Relaxed structures from a DFT study of interstitial Ar in La2O3 (Ia-3)

They can include metastable forms and reference structures, such as a clean host or a free molecule. Learned potentials proposed many of the starting structures, and made any amorphous part.

A periodic cell (ArLa32O48), relaxed in r2SCAN with forces of up to 0.15 eV/Å left:
81
Lattice="0 0 -11.3787 0 11.3787 0 11.3787 0 0" pbc="T T T"
La 5.704 0.002 -11.376
La 2.841 8.862 -11.366
O 4.215 1.481 -10.267
O 7.27 4.234 -10.22
O 1.596 7.152 -10.222
O 9.774 9.909 -10.238
Ar 1.483 1.485 -9.9
O 10.107 1.599 -9.91
O 1.121 4.218 -9.907
O 6.848 7.269 -9.917
O 4.543 9.778 -9.886
O 7.149 1.161 -9.789
O 4.214 4.54 -9.84
O 9.908 6.84 -9.801
O 1.475 10.108 -9.782
La 5.684 2.834 -8.888
La 11.377 8.524 -8.856
La 8.86 0.018 -8.542
La 2.496 5.686 -8.549
La 8.195 5.694 -8.539
La 3.276 11.288 -8.464
La 5.719 8.507 -8.193
La 11.289 2.918 -8.11
O 4.234 6.838 -7.279
O 7.153 10.219 -7.271
O 1.479 1.118 -7.167
O 4.537 1.543 -7.17
O 6.839 4.105 -7.152
O 9.883 4.571 -7.241
O 10.214 9.805 -7.153
O 1.163 7.268 -7.15
O 9.778 1.5 -6.843
O 1.544 4.212 -6.846
O 7.285 7.149 -6.85
O 4.143 9.88 -6.811
La 5.712 0 -5.676
La 11.377 0.009 -5.678
La 2.838 2.496 -5.698
La 8.508 3.194 -5.669
La 5.687 5.686 -5.699
La 11.377 5.703 -5.67
La 2.844 8.191 -5.69
La 8.543 8.868 -5.699
O 7.274 1.469 -4.538
O 4.102 4.237 -4.543
O 9.792 7.152 -4.535
O 1.583 9.906 -4.546
O 1.162 1.596 -4.234
O 10.216 4.112 -4.23
O 4.534 7.283 -4.234
O 6.854 9.793 -4.232
O 4.234 1.165 -4.113
O 7.15 4.536 -4.102
O 1.468 6.845 -4.113
O 9.908 10.201 -4.086
La 5.695 2.846 -3.194
La 0.002 8.523 -3.195
La 2.527 -0.001 -2.86
La 8.193 0.003 -2.86
La 3.191 5.719 -2.87
La 8.868 5.689 -2.844
La 0.014 2.84 -2.525
La 5.688 8.544 -2.518
O 9.909 1.143 -1.607
O 1.496 4.54 -1.608
O 7.153 6.854 -1.592
O 4.231 10.215 -1.581
O 6.839 1.583 -1.48
O 4.571 4.143 -1.505
O 10.2 7.3 -1.478
O 1.142 9.775 -1.476
O 1.596 1.475 -1.277
O 9.801 4.232 -1.17
O 4.112 7.158 -1.166
O 7.3 9.909 -1.183
La 2.918 3.277 -0.092
La 11.255 11.257 -0.127
La 8.523 2.527 -0.007
La 0.008 5.707 -0.006
La 5.705 5.712 -0.009
La 8.525 8.193 -0.002

A periodic cell (ArLa32O48, charge +2, atomic moments summing to 1.8 μB), relaxed in r2SCAN with forces of up to 0.14 eV/Å left:
81
Lattice="0 0 -11.3787 0 11.3787 0 11.3787 0 0" pbc="T T T"
La 5.686 5.677 -11.372
O 4.12 1.463 -10.212
O 7.251 4.24 -10.228
O 1.553 7.144 -10.218
O 9.795 9.911 -10.212
O 10.165 1.669 -9.981
O 1.644 10.05 -9.981
O 1.151 4.11 -9.911
O 6.836 7.266 -9.921
O 4.557 9.819 -9.916
O 7.129 1.15 -9.796
O 4.223 4.523 -9.803
O 9.902 6.818 -9.791
La 5.699 2.868 -8.864
La 11.313 8.391 -8.852
La 3.375 0.005 -8.535
La 2.529 5.691 -8.535
La 8.17 5.689 -8.536
Ar 0.34 11.32 -8.483
La 8.774 11.375 -8.534
La 11.312 2.966 -8.226
La 5.687 8.516 -8.208
O 9.906 4.558 -7.286
O 4.219 6.855 -7.264
O 7.116 10.23 -7.277
O 4.559 1.569 -7.155
O 6.836 4.116 -7.15
O 1.148 7.269 -7.161
O 1.645 1.381 -7.134
O 10.125 9.672 -7.08
O 9.795 1.463 -6.856
O 1.567 4.248 -6.85
O 7.246 7.139 -6.853
O 4.111 9.925 -6.856
La 5.695 0.002 -5.662
La 8.508 3.175 -5.687
La 5.69 5.712 -5.696
La 11.371 5.692 -5.67
La 2.827 8.215 -5.696
La 8.508 8.823 -5.672
La 2.871 2.562 -5.637
La 11.286 0.004 -5.527
O 4.059 4.22 -4.558
O 7.271 1.468 -4.523
O 9.787 7.139 -4.505
O 1.548 9.94 -4.544
O 1.149 1.579 -4.214
O 10.196 4.098 -4.239
O 4.502 7.263 -4.217
O 6.828 9.804 -4.211
O 4.217 1.195 -4.092
O 7.121 4.527 -4.103
O 1.459 6.853 -4.099
O 9.913 10.227 -4.056
La 5.697 2.847 -3.151
La 11.366 8.506 -3.158
La 2.517 0 -2.843
La 8.174 0.001 -2.841
La 3.142 5.69 -2.85
La 8.839 5.69 -2.849
La 11.372 2.877 -2.531
La 5.702 8.532 -2.543
O 9.916 1.158 -1.63
O 1.459 4.533 -1.594
O 7.122 6.851 -1.587
O 4.218 10.184 -1.599
O 6.835 1.585 -1.474
O 4.504 4.124 -1.475
O 10.197 7.275 -1.453
O 1.157 9.794 -1.484
O 1.553 1.446 -1.15
O 9.787 4.232 -1.181
O 7.269 9.916 -1.163
O 4.052 7.165 -1.137
La 11.295 0.001 -0.145
La 2.875 8.821 -0.053
La 5.695 0.004 -0.032
La 8.522 2.547 -0.008
La 2.832 3.167 0
La 11.368 5.681 -0.024
La 8.509 8.204 -0.012

A periodic cell (ArLa32O48, charge -2), relaxed in r2SCAN with forces of up to 0.12 eV/Å left:
81
Lattice="0 0 -11.3787 0 11.3787 0 11.3787 0 0" pbc="T T T"
La 2.851 8.854 -11.372
La 5.79 11.282 -11.276
O 9.936 9.912 -10.39
O 4.125 1.437 -10.199
O 7.291 4.203 -10.218
O 1.593 7.146 -10.224
O 10.224 1.593 -9.919
O 1.172 4.082 -9.935
O 9.914 6.678 -9.934
O 6.679 7.129 -9.914
O 4.45 9.771 -9.878
O 7.186 1.234 -9.766
O 4.222 4.498 -9.8
O 1.483 10.22 -9.774
La 5.689 2.836 -8.858
La 0.017 8.491 -8.872
La 8.876 0.014 -8.573
La 3.157 0.006 -8.519
La 2.532 5.683 -8.548
La 8.194 5.673 -8.493
Ar 8.534 8.531 -8.533
La 11.375 2.848 -8.208
La 5.671 8.575 -8.197
O 1.464 1.187 -7.266
O 9.883 4.455 -7.299
O 4.206 6.846 -7.292
O 1.236 7.295 -7.189
O 10.387 9.934 -7.151
O 4.515 1.605 -7.13
O 6.843 4.095 -7.149
O 7.155 10.387 -7.133
O 1.561 4.25 -6.868
O 9.775 1.484 -6.846
O 4.095 9.92 -6.842
O 7.131 7.154 -6.677
La 11.278 5.786 -5.787
La 0.008 0.03 -5.682
La 5.686 0.008 -5.661
La 2.827 2.551 -5.684
La 8.52 3.16 -5.685
La 5.656 5.684 -5.681
La 2.838 8.21 -5.696
La 8.572 8.87 -5.671
O 7.27 1.465 -4.5
O 4.075 4.212 -4.502
O 9.77 7.183 -4.453
O 1.612 9.937 -4.512
O 10.196 4.124 -4.253
O 1.19 1.607 -4.211
O 4.496 7.271 -4.223
O 6.851 9.779 -4.206
O 4.217 1.186 -4.077
O 7.128 4.513 -4.084
O 1.434 6.878 -4.129
O 9.923 10.224 -4.093
La 0.004 8.548 -3.159
La 5.683 2.826 -3.134
La 3.135 5.68 -2.864
La 8.857 5.69 -2.854
La 2.555 0.006 -2.824
La 8.212 11.376 -2.835
La 0.006 2.863 -2.554
La 5.685 8.518 -2.529
O 9.94 1.174 -1.603
O 1.472 4.501 -1.611
O 7.146 6.843 -1.594
O 4.256 10.188 -1.557
O 4.497 4.077 -1.476
O 10.216 7.289 -1.482
O 1.193 9.795 -1.465
O 6.872 1.561 -1.437
O 1.612 1.474 -1.187
O 9.798 4.223 -1.188
O 4.076 7.129 -1.177
O 7.297 9.884 -1.234
La 0.032 0.002 -0.006
La 8.546 2.529 -0.005
La 2.86 3.135 -0.004
La 0.006 5.681 -0.03
La 5.679 5.656 -0.008
La 8.495 8.196 -0.016

A periodic cell (ArLa32O48, charge +1, atomic moments summing to 0.9 μB), relaxed in r2SCAN with forces of up to 0.16 eV/Å left:
81
Lattice="0 0 -11.3787 0 11.3787 0 11.3787 0 0" pbc="T T T"
La 2.828 3.17 -11.374
O 4.102 1.458 -10.21
O 7.261 4.232 -10.213
O 1.566 7.104 -10.229
O 9.774 9.916 -10.225
O 10.143 1.685 -9.971
O 1.606 10.009 -10
O 1.151 4.099 -9.899
O 6.833 7.26 -9.922
O 4.554 9.815 -9.91
O 7.12 1.157 -9.79
O 4.22 4.525 -9.805
O 9.905 6.818 -9.795
La 5.685 2.862 -8.863
La 11.334 8.418 -8.88
La 3.319 0.003 -8.541
La 2.529 5.687 -8.533
La 8.177 5.691 -8.533
Ar 0.319 11.373 -8.523
La 8.765 11.373 -8.535
La 11.339 2.956 -8.193
La 5.69 8.518 -8.21
O 9.905 4.558 -7.277
O 4.219 6.857 -7.266
O 7.113 10.226 -7.274
O 4.554 1.561 -7.161
O 1.153 7.286 -7.169
O 1.611 1.39 -7.085
O 6.837 4.111 -7.15
O 10.135 9.688 -7.095
O 7.256 7.146 -6.854
O 4.097 9.923 -6.866
O 9.768 1.462 -6.846
O 1.566 4.28 -6.831
La 5.684 0 -5.663
La 8.515 3.18 -5.681
La 5.695 5.712 -5.69
La 11.364 5.712 -5.677
La 2.831 8.213 -5.693
La 8.514 8.836 -5.683
La 2.873 2.57 -5.631
La 11.299 0.024 -5.548
O 1.551 9.94 -4.553
O 7.266 1.471 -4.529
O 4.1 4.252 -4.522
O 9.778 7.15 -4.51
O 1.15 1.58 -4.185
O 10.212 4.103 -4.235
O 4.51 7.278 -4.23
O 6.83 9.805 -4.216
O 4.224 1.194 -4.085
O 7.139 4.535 -4.104
O 1.46 6.853 -4.106
O 9.911 10.23 -4.066
La 5.704 2.857 -3.151
La 11.369 8.51 -3.171
La 8.167 0.003 -2.846
La 3.152 5.693 -2.843
La 8.85 5.688 -2.845
La 2.525 11.374 -2.847
La 11.365 2.861 -2.516
La 5.699 8.527 -2.539
O 9.911 1.146 -1.621
O 1.458 4.523 -1.591
O 7.14 6.849 -1.587
O 4.228 10.192 -1.6
O 6.828 1.574 -1.475
O 4.503 4.098 -1.464
O 10.207 7.277 -1.453
O 1.148 9.797 -1.51
O 9.782 4.229 -1.178
O 4.102 7.129 -1.167
O 7.269 9.909 -1.165
O 1.561 1.44 -1.146
La 2.868 8.812 -0.062
La 11.312 11.362 -0.132
La 5.692 -0.001 -0.021
La 8.514 2.536 -0.013
La 5.694 5.663 -0.008
La 11.371 5.67 -0.018
La 8.511 8.2 -0.004

A periodic cell (ArLa32O48, charge +2, atomic moments summing to 1.8 μB), relaxed in r2SCAN with forces of up to 0.11 eV/Å left:
81
Lattice="0 0 -11.3787 0 11.3787 0 11.3787 0 0" pbc="T T T"
La 2.848 3.127 -11.369
La 8.507 2.421 -11.334
La 5.613 5.706 -11.319
O 7.275 4.232 -10.26
O 4.118 1.443 -10.214
O 1.598 7.139 -10.189
O 9.776 9.877 -10.237
O 10.213 1.538 -9.909
O 1.179 4.096 -9.907
O 9.919 6.829 -9.876
O 6.848 7.287 -9.926
O 4.483 9.786 -9.938
O 7.138 1.143 -9.786
O 1.425 10.183 -9.805
O 4.217 4.495 -9.748
La 11.343 8.485 -8.886
La 5.689 2.834 -8.84
La 3.13 -0.001 -8.555
La 8.851 0.046 -8.608
La 2.548 5.647 -8.559
La 8.204 5.712 -8.549
La 11.348 2.833 -8.225
La 5.638 8.527 -8.237
O 1.427 1.173 -7.276
O 4.208 6.832 -7.258
O 10.226 9.926 -7.253
O 7.094 10.306 -7.343
O 4.493 1.602 -7.163
O 9.923 4.539 -7.215
O 1.231 7.221 -7.181
O 6.868 4.133 -7.134
O 7.231 7.246 -6.92
O 4.052 9.915 -6.866
O 9.77 1.461 -6.839
O 1.561 4.227 -6.844
O 10.765 8.023 -6.137
La 8.404 9.132 -5.882
La 0.019 0.032 -5.664
La 5.607 0.034 -5.696
La 2.835 2.503 -5.696
La 0.097 5.563 -5.704
La 5.65 5.678 -5.688
La 2.856 8.226 -5.657
La 8.512 3.159 -5.644
Ar 8.787 6.62 -4.76
O 7.238 1.435 -4.543
O 4.074 4.232 -4.546
O 1.584 9.925 -4.492
O 6.791 9.794 -4.279
O 1.138 1.586 -4.23
O 4.511 7.266 -4.233
O 4.172 1.15 -4.12
O 10.163 4.166 -4.099
O 1.405 6.83 -4.091
O 9.854 10.139 -4.143
O 7.1 4.439 -4.013
La 5.629 2.806 -3.151
La 0.017 8.552 -3.198
La 8.174 11.366 -2.852
La 3.163 5.674 -2.83
La 2.52 11.361 -2.838
La 0.025 2.797 -2.482
La 5.669 8.515 -2.523
La 8.652 5.276 -2.359
O 10.093 7.087 -1.67
O 9.902 1.112 -1.601
O 1.486 4.486 -1.584
O 4.209 10.198 -1.595
O 6.832 1.564 -1.463
O 7.085 6.79 -1.532
O 1.088 9.712 -1.503
O 4.513 4.1 -1.437
O 4.069 7.147 -1.158
O 7.254 9.882 -1.186
O 1.591 1.411 -1.148
O 9.919 4.069 -0.928
La 0.075 5.678 -0.016
La 8.515 8.184 -0.036
La 2.825 8.848 -0.008
La 5.66 11.343 -0.006
La 11.36 11.332 -0.016

A periodic cell (ArLa32O48, charge +1, atomic moments summing to 0.9 μB), relaxed in r2SCAN with forces of up to 0.18 eV/Å left:
81
Lattice="0 0 -11.3787 0 11.3787 0 11.3787 0 0" pbc="T T T"
La 0.033 0.033 -11.372
La 5.693 5.761 -11.367
La 8.528 2.571 -11.331
O 1.499 7.142 -10.319
O 4.081 1.543 -10.177
O 7.229 4.286 -10.181
O 9.837 9.929 -10.209
O 1.071 4.001 -9.96
O 4.652 9.955 -9.964
O 10.217 1.589 -9.909
O 6.923 7.384 -9.939
O 7.152 1.153 -9.758
O 4.148 4.596 -9.816
O 9.928 6.87 -9.804
O 1.523 10.201 -9.797
Ar 3.984 7.432 -8.89
La 0.043 8.521 -8.886
La 5.619 2.949 -8.74
La 3.229 0.003 -8.534
La 8.945 0.063 -8.544
La 2.225 5.38 -8.517
La 8.217 5.744 -8.536
La 6.145 9.004 -8.349
La 11.305 2.79 -8.155
O 1.501 1.154 -7.29
O 4.147 4.621 -7.309
O 9.921 4.59 -7.272
O 1.323 7.217 -7.165
O 4.58 1.486 -7.127
O 7.005 4.126 -7.137
O 10.289 9.771 -7.128
O 7.34 10.453 -7.106
O 7.13 7.294 -6.929
O 4.297 9.77 -6.92
O 9.833 1.466 -6.817
O 1.363 4.13 -6.734
La 2.921 2.606 -5.756
La 0.058 0.025 -5.689
La 8.56 3.178 -5.676
La 5.726 5.614 -5.709
La 5.707 0.027 -5.59
La 11.341 5.713 -5.644
La 2.816 8.298 -5.633
La 8.588 8.911 -5.624
O 7.288 1.498 -4.478
O 4.119 4.266 -4.463
O 9.778 7.181 -4.508
O 1.66 9.935 -4.546
O 4.513 7.302 -4.336
O 1.19 1.615 -4.239
O 10.2 4.147 -4.206
O 7.127 4.575 -4.151
O 6.903 9.82 -4.178
O 4.25 1.229 -4.078
O 1.467 6.924 -4.1
O 9.966 10.248 -4.082
La 5.708 2.893 -3.142
La 0.01 8.563 -3.138
La 2.543 0.069 -2.852
La 8.25 0.045 -2.804
La 3.175 5.732 -2.838
La 8.832 5.709 -2.838
La 0.005 2.867 -2.534
La 5.706 8.573 -2.523
O 1.462 4.547 -1.62
O 7.141 6.881 -1.58
O 4.231 10.249 -1.617
O 9.951 1.187 -1.547
O 6.904 1.674 -1.454
O 10.215 7.287 -1.495
O 1.181 9.831 -1.468
O 4.553 4.166 -1.436
O 1.612 1.489 -1.168
O 9.752 4.245 -1.186
O 4.115 7.208 -1.184
O 7.273 9.971 -1.153
La 5.681 0.13 -0.035
La 2.849 3.184 -0.042
La 11.354 5.71 -0.044
La 8.576 8.261 -0.042
La 2.853 8.906 -0.033

A periodic cell (ArLa32O48, charge +1, atomic moments summing to 0.9 μB), relaxed in r2SCAN with forces of up to 0.16 eV/Å left:
81
Lattice="0 0 -11.3787 0 11.3787 0 11.3787 0 0" pbc="T T T"
La 2.86 3.135 -11.36
La 5.63 5.649 -11.354
La 8.536 2.5 -11.302
La 0.058 5.638 -11.342
La 2.846 8.848 -11.33
La 5.707 11.363 -11.312
O 4.111 1.437 -10.191
O 7.266 4.239 -10.202
O 1.597 7.149 -10.133
O 1.195 4.065 -9.884
O 6.809 7.226 -9.947
O 4.503 9.793 -9.873
Ar 8.642 9.904 -9.855
O 4.199 4.515 -9.78
O 9.922 6.989 -9.841
O 1.346 10.191 -9.762
O 7.119 1.217 -9.663
O 10.116 1.442 -9.731
La 5.649 2.877 -8.808
La 0.058 8.497 -8.754
La 2.558 5.691 -8.501
La 8.205 5.719 -8.544
La 3.179 11.375 -8.492
La 0.076 2.873 -8.154
La 5.698 8.541 -8.196
La 8.662 0.482 -7.984
O 9.953 4.589 -7.299
O 4.25 6.852 -7.253
O 10.15 9.984 -7.257
O 1.526 1.192 -7.25
O 7.109 10.28 -7.169
O 4.54 1.566 -7.102
O 6.868 4.128 -7.142
O 1.153 7.33 -7.123
O 7.29 7.183 -6.871
O 1.63 4.251 -6.818
O 4.081 9.9 -6.823
O 9.989 1.648 -6.581
La 0.032 5.71 -5.653
La 5.705 5.713 -5.662
La 8.548 8.89 -5.69
La 0.119 11.37 -5.661
La 2.884 2.534 -5.635
La 8.54 3.263 -5.625
La 2.857 8.207 -5.63
La 5.643 11.342 -5.572
O 7.304 1.451 -4.594
O 4.153 4.235 -4.509
O 9.791 7.163 -4.54
O 1.631 9.911 -4.456
O 1.222 1.577 -4.174
O 10.262 4.127 -4.206
O 4.529 7.282 -4.2
O 6.894 9.759 -4.16
O 9.949 10.247 -4.209
O 7.166 4.506 -4.092
O 1.465 6.852 -4.075
O 4.246 1.175 -4.019
La 5.737 2.815 -3.131
La 11.313 8.585 -3.087
La 8.921 5.6 -2.891
La 3.164 5.668 -2.832
La 8.337 11.288 -2.758
La 2.544 11.377 -2.784
La 0.023 2.849 -2.499
La 5.652 8.526 -2.507
O 7.101 6.734 -1.682
O 10.333 7.023 -1.55
O 9.934 1.278 -1.541
O 1.489 4.492 -1.541
O 4.255 10.226 -1.521
O 6.897 1.518 -1.412
O 4.523 4.052 -1.445
O 1.213 9.797 -1.414
O 9.794 9.787 -1.174
O 1.533 1.42 -1.094
O 9.801 4.203 -1.084
O 4.072 7.139 -1.146
O 7.259 9.815 -1.099
La 8.533 7.872 -0.292
La 11.362 0.02 -0.063

A periodic cell (ArLa32O48, charge -1, atomic moments summing to 0.4 μB), relaxed in r2SCAN:
81
Lattice="0 0 -11.3787 0 11.3787 0 11.3787 0 0" pbc="T T T"
La 2.865 3.195 -11.354
La 5.693 5.702 -11.372
La 8.556 8.211 -11.355
La 5.657 0.007 -11.347
La 0.007 5.729 -11.337
O 4.095 1.47 -10.22
O 7.274 4.244 -10.223
O 1.612 7.172 -10.21
O 9.815 9.923 -10.225
O 10.219 1.61 -9.94
O 1.163 4.124 -9.918
O 6.864 7.288 -9.914
O 4.53 9.783 -9.904
O 1.49 10.254 -9.883
O 7.138 1.174 -9.799
O 4.235 4.53 -9.787
O 9.925 6.856 -9.776
La 5.673 2.838 -8.864
La 0.08 8.59 -8.831
La 8.847 0.007 -8.546
La 2.51 5.683 -8.521
La 8.201 5.722 -8.546
La 3.153 11.314 -8.488
La 11.353 2.851 -8.209
La 5.712 8.554 -8.19
O 1.478 1.22 -7.31
O 9.879 4.548 -7.272
O 4.224 6.865 -7.294
O 7.167 10.227 -7.262
O 4.541 1.578 -7.154
O 6.805 4.142 -7.172
O 1.143 7.192 -7.172
O 10.171 9.771 -7.161
O 9.75 1.502 -7.007
O 1.581 4.225 -6.85
O 7.272 7.157 -6.843
O 4.205 9.904 -6.822
La 0.235 11.165 -5.907
La 8.466 3.261 -5.757
La 2.807 8.242 -5.761
La 5.706 0.018 -5.679
La 2.864 2.545 -5.691
La 5.665 5.738 -5.69
La 11.377 5.69 -5.681
La 8.543 8.868 -5.656
O 7.197 1.507 -4.541
O 4.112 4.255 -4.523
O 9.782 7.134 -4.522
O 1.629 9.912 -4.474
Ar 9.983 1.412 -4.286
O 1.323 1.623 -4.209
O 10.239 4.196 -4.191
O 4.54 7.299 -4.226
O 6.85 9.805 -4.178
O 4.258 1.175 -4.086
O 7.156 4.562 -4.135
O 1.473 6.849 -4.119
O 9.899 10.068 -4.059
La 5.695 2.854 -3.182
La 0.009 8.528 -3.15
La 3.182 5.721 -2.858
La 2.53 0.039 -2.844
La 8.879 5.697 -2.844
La 8.135 11.319 -2.77
La 5.672 8.527 -2.502
La 0.075 2.927 -2.437
O 1.49 4.589 -1.554
O 7.149 6.852 -1.573
O 4.239 10.23 -1.572
O 9.893 1.16 -1.501
O 6.835 1.562 -1.463
O 4.541 4.123 -1.452
O 1.167 9.813 -1.469
O 10.218 7.277 -1.441
O 1.593 1.518 -1.153
O 4.104 7.161 -1.164
O 9.836 4.233 -1.138
O 7.255 9.904 -1.11
La 11.376 0.018 -0.007
La 8.54 2.515 0
La 2.839 8.886 -0.012

A periodic cell (ArLa32O48, charge -1, atomic moments summing to 0.4 μB), relaxed in r2SCAN:
81
Lattice="0 0 -11.3787 0 11.3787 0 11.3787 0 0" pbc="T T T"
O 4.075 1.474 -10.241
O 7.284 4.234 -10.238
O 1.561 7.138 -10.224
O 9.893 9.938 -10.222
O 10.202 1.608 -9.922
O 1.154 4.099 -9.922
O 9.849 6.904 -9.905
Ar 7.19 9.739 -9.887
O 4.403 9.801 -9.893
O 7.137 1.238 -9.808
O 4.196 4.52 -9.814
O 6.539 7.072 -9.753
O 1.442 10.213 -9.818
La 5.674 2.859 -8.873
La 11.355 8.555 -8.9
La 8.139 5.745 -8.581
La 3.139 11.375 -8.559
La 8.924 0.088 -8.506
La 2.492 5.686 -8.548
La 11.372 2.878 -8.222
La 5.529 8.46 -8.08
O 1.449 1.196 -7.305
O 9.896 4.567 -7.311
O 4.51 1.598 -7.164
O 6.827 4.128 -7.165
O 4.133 6.799 -7.199
O 1.117 7.284 -7.161
O 10.21 9.844 -7.204
O 7.142 10.295 -7.176
O 9.805 1.515 -6.855
O 1.566 4.244 -6.861
O 7.202 7.182 -6.828
O 4.026 9.912 -6.818
La 0.008 0.02 -5.721
La 5.683 0.012 -5.683
La 2.836 2.531 -5.711
La 8.512 3.192 -5.718
La 5.665 5.68 -5.665
La 11.345 5.718 -5.708
La 8.506 8.908 -5.722
La 2.77 8.192 -5.648
O 7.263 1.487 -4.563
O 9.758 7.171 -4.558
O 4.081 4.233 -4.534
O 1.555 9.939 -4.548
O 1.155 1.604 -4.262
O 10.201 4.107 -4.263
O 4.5 7.273 -4.227
O 6.834 9.789 -4.237
O 9.898 10.28 -4.241
O 4.208 1.188 -4.103
O 7.136 4.532 -4.114
O 1.433 6.841 -4.11
La 5.681 2.842 -3.19
La 11.321 8.608 -3.184
La 2.505 0.007 -2.87
La 8.875 5.662 -2.89
La 3.147 5.698 -2.841
La 8.249 11.347 -2.841
La 11.372 2.851 -2.544
La 5.686 8.55 -2.528
O 9.904 1.242 -1.625
O 1.449 4.524 -1.588
O 7.226 6.894 -1.606
O 10.34 7.137 -1.562
O 4.206 10.24 -1.61
O 6.82 1.603 -1.476
O 4.495 4.08 -1.487
O 1.22 9.785 -1.503
O 7.187 9.941 -1.259
O 1.588 1.47 -1.216
O 9.781 4.223 -1.184
O 4.106 7.149 -1.183
La 8.765 8.272 -0.295
La 5.595 0.087 -0.097
La 11.327 11.33 -0.094
La 8.521 2.528 -0.013
La 2.825 3.173 -0.021
La 11.367 5.648 -0.006
La 5.699 5.694 -0.011
La 2.832 8.854 -0.008

A periodic cell (ArLa32O48, charge -1, atomic moments summing to 0.4 μB), relaxed in r2SCAN with forces of up to 0.15 eV/Å left:
81
Lattice="0 0 -11.3787 0 11.3787 0 11.3787 0 0" pbc="T T T"
La 0.01 0.075 -11.371
La 11.375 5.723 -11.364
La 8.557 8.256 -11.371
La 5.705 0.099 -11.347
La 8.512 2.57 -11.326
O 1.41 7.318 -10.488
O 4.077 1.526 -10.185
O 7.262 4.295 -10.191
O 9.845 9.943 -10.217
O 4.191 4.537 -9.963
O 10.211 1.617 -9.903
O 1.167 4.077 -9.851
O 6.931 7.354 -9.897
O 4.624 9.963 -9.919
O 7.184 1.17 -9.77
O 9.938 6.88 -9.767
O 1.504 10.264 -9.827
Ar 4.03 7.303 -9.586
La 0.075 8.529 -8.902
La 5.565 3.006 -8.714
La 3.228 0.014 -8.524
La 8.901 0.037 -8.539
La 8.229 5.745 -8.506
La 2.506 5.334 -8.346
La 11.332 2.829 -8.156
La 5.949 8.767 -8.178
O 1.492 1.18 -7.291
O 9.922 4.579 -7.256
O 4.168 4.315 -7.153
O 1.337 7.216 -7.193
O 7.271 10.348 -7.161
O 4.609 1.442 -7.135
O 7.024 4.117 -7.131
O 10.291 9.79 -7.137
O 7.265 7.231 -6.86
O 4.201 9.855 -6.851
O 9.81 1.47 -6.83
O 1.356 4.145 -6.697
La 2.985 2.65 -5.77
La 0.052 0.051 -5.691
La 8.562 3.194 -5.66
La 5.62 5.536 -5.731
La 11.34 5.747 -5.673
La 5.709 0.026 -5.609
La 2.844 8.275 -5.64
La 8.593 8.905 -5.647
O 7.303 1.485 -4.483
O 9.79 7.204 -4.496
O 1.63 9.957 -4.548
O 4.09 4.244 -4.328
O 4.508 7.295 -4.275
O 1.148 1.627 -4.22
O 10.217 4.179 -4.207
O 6.905 9.811 -4.187
O 4.259 1.224 -4.094
O 7.141 4.546 -4.113
O 1.449 6.914 -4.095
O 9.953 10.262 -4.08
La 5.707 2.888 -3.132
La 0.004 8.572 -3.147
La 2.517 0.109 -2.884
La 8.234 0.041 -2.806
La 8.85 5.727 -2.833
La 3.165 5.751 -2.808
La 11.377 2.889 -2.524
La 5.697 8.572 -2.523
O 9.925 1.205 -1.556
O 1.448 4.558 -1.579
O 7.162 6.898 -1.59
O 4.234 10.299 -1.641
O 10.21 7.306 -1.471
O 1.134 9.908 -1.512
O 6.89 1.653 -1.437
O 4.567 4.157 -1.449
O 1.584 1.508 -1.177
O 9.75 4.261 -1.17
O 4.126 7.242 -1.201
O 7.287 9.961 -1.146
La 2.809 9.011 -0.115
La 2.864 3.207 -0.017
La 5.735 5.695 -0.035

A periodic cell (ArLa32O48, charge -1, atomic moments summing to 0.4 μB), relaxed in r2SCAN:
81
Lattice="0 0 -11.3787 0 11.3787 0 11.3787 0 0" pbc="T T T"
La 5.754 11.313 -11.313
O 9.922 9.919 -10.372
O 4.126 1.435 -10.209
O 7.283 4.196 -10.217
O 1.6 7.153 -10.222
O 10.222 1.598 -9.912
O 1.171 4.09 -9.931
O 9.921 6.696 -9.922
O 6.696 7.144 -9.921
O 4.492 9.777 -9.883
O 7.183 1.194 -9.777
O 4.224 4.496 -9.795
O 1.492 10.215 -9.784
La 5.688 2.826 -8.859
La 0.048 8.522 -8.889
La 3.163 0.008 -8.521
La 8.889 0.046 -8.542
La 8.177 5.641 -8.526
La 2.525 5.679 -8.546
Ar 8.534 8.533 -8.533
La 0 2.861 -8.207
La 5.642 8.544 -8.178
O 1.466 1.191 -7.271
O 9.883 4.494 -7.289
O 4.197 6.85 -7.284
O 6.845 4.09 -7.154
O 1.196 7.288 -7.184
O 4.517 1.598 -7.135
O 10.371 9.921 -7.146
O 7.146 10.37 -7.145
O 1.564 4.252 -6.857
O 9.783 1.492 -6.85
O 4.09 9.912 -6.845
O 7.145 7.146 -6.696
La 11.313 5.752 -5.753
La 0.01 0.028 -5.682
La 5.683 0.009 -5.66
La 2.838 2.543 -5.68
La 8.521 3.163 -5.68
La 5.66 5.684 -5.678
La 2.826 8.207 -5.689
La 8.543 8.888 -5.642
O 7.272 1.465 -4.497
O 4.077 4.219 -4.5
O 9.777 7.182 -4.493
O 1.599 9.93 -4.516
O 10.208 4.125 -4.252
O 1.187 1.61 -4.217
O 4.496 7.273 -4.223
O 6.852 9.782 -4.197
O 4.22 1.187 -4.076
O 7.135 4.516 -4.089
O 1.435 6.86 -4.126
O 9.914 10.221 -4.089
La 0.008 8.545 -3.164
La 5.681 2.836 -3.143
La 3.144 5.68 -2.851
La 8.859 5.687 -2.861
La 2.544 0.007 -2.838
La 8.207 0 -2.827
La 0.006 2.851 -2.543
La 5.68 8.521 -2.524
O 9.931 1.171 -1.598
O 1.469 4.501 -1.612
O 7.153 6.845 -1.6
O 4.253 10.205 -1.563
O 4.501 4.077 -1.469
O 10.215 7.283 -1.492
O 1.193 9.793 -1.466
O 6.859 1.563 -1.435
O 1.612 1.469 -1.188
O 9.794 4.223 -1.191
O 4.09 7.135 -1.173
O 7.289 9.883 -1.195
La 0.029 0.005 -0.01
La 8.546 2.524 -0.007
La 2.85 3.144 -0.006
La 0.005 5.678 -0.028
La 5.679 5.66 -0.006
La 8.524 8.178 -0.047
La 2.863 8.858 0
